We ran SCAN on GaFe3B in Pm-3m, cubic (spin polarisation off) (remark: doubtful) and found that its mean density of states in a window of roughly ±0.4 eV centred on EF is 1.344 states/eV per atom.
When chromium phosphorus tetrasulfide in C2/m, monoclinic (ferromagnetic configuration) is calculated with rev-vdW-DF2, the cell volume per atom is 19.9 Å3/atom. Measurements on CrPS4 (C2) find a volume of 20.16 Å³/atom (diffraction).
When Al2PAs in P3m1, trigonal (+2.4% [0001]/[1-100] shear strain) is calculated with GGA-PBE (remark: doubtful), the electron effective mass m* is 0.41 m_0.
We ran PET-MAD-S 1.6 (machine-learned potential) on NaSbF4 in R-3m and found that its G_VRH is 27.92 GPa, its modulus of elasticity (Hill average) is 71.81 GPa, its stiffness matrix element C11 is 114.7 GPa, its stiffness matrix element C12 is 50.42 GPa, its stiffness matrix element C13 is 34.29 GPa and its stiffness matrix element C33 is 64.52 GPa.
We ran WC on corundum-type titanium sesquioxide in R-3c, rhombohedral and found that its computed VBM–CBM gap is 0.00 eV. Experiment gives it a band gap of 0.2 eV (corundum, optical conductivity).
We ran PET-OMat-S (machine-learned potential) on Zn2Hg3Mg3Se8 in Cmm2, orthorhombic and found that its lowest optical-branch frequency at the BZ center (negative for an imaginary mode) is 22.90 cm^-1.
We ran PET-OMat-S (machine-learned potential) on SnCoCuAu in P3m1, trigonal and found that its G_VRH is 20.23 GPa, its modulus of elasticity (Hill average) is 56.79 GPa, its stiffness matrix element C11 is 118.2 GPa, its stiffness matrix element C12 is 95.47 GPa, its stiffness matrix element C13 is 76.30 GPa and its stiffness matrix element C33 is 152.4 GPa.
We ran DFT-LDA on L21 InAu2Y and found that its mean density of states in a window of roughly ±0.2 eV centred on EF is 0.388 states/eV per atom and its Fermi-surface average of vF is 8.567 10⁵ m/s.